DFT results

PET-OMat-S (machine-learned potential) predicts that VW2GeSi5 in I4mm (remark: without LO-TO splitting) has a highest Γ-point phonon frequency of 405 cm-1. PET-OMat-S (machine-learned potential) gives TlGaPAs in Pmm2 (on the lattice of InGaPAs) a B0 of 62 GPa. GGA-PBE predicts that Al3As2Sb in P3m1, no. 156 (strained +3% in shear between [11-20] and [1-100]) has a CBM effective mass of 0.09 m_0. GGA-PBEsol predicts that sodium germanate (Na2GeO3) in Cmc21, no. 36 has a volume of 13.9 Å³/atom. Measurements on it find a volume of 13.83 Å³/atom (diffraction). SCAN gives ordered Hf0.5Zr0.5O2 in I41/a, no. 88 (remark: doubtful: it includes the strain energy of another functional's geometry) a ΔEf of -3.85 eV/atom. RPBE predicts that NaLiSb2F12 in R-3m (-0.8% biaxial strain in the (10-10) plane) has a volume of 18.6 Å³/atom. GGA-PBEsol predicts that GaAl3P4 in Cm has a ΔEf of -0.53 eV/atom. SevenNet-l3i5 (machine-learned potential) gives HPZn2 in P-6m2, no. 187 a ΔEf of 0.25 eV/atom. rev-vdW-DF2 gives ordered PbS0.25Se0.75 in Pmm2, no. 25 (remark: doubtful) a CBM effective mass of 0.14 m_0. GGA-PBEsol gives ordered NbAs0.25P0.75 in Pmm2, no. 25 ((001) biaxial strain, ε = +1%) a density of states within about 0.2 eV of the Fermi energy of 0.144 states/eV per atom, a strain energy per atom of 3.493 meV per atom and a half-trace of the in-plane stress tensor (compression negative) of 3.695 GPa. MS2 predicts that an atomically thin sheet of AsBrV (cell parameters taken from TaAsBr) (remark: doubtful) has a work function Φ of 4.32 eV. r2SCAN+D3(BJ) predicts that Cd3O8Sn3Zn2 in P4mm, no. 99 has a theoretical E_gap of 0.00 eV.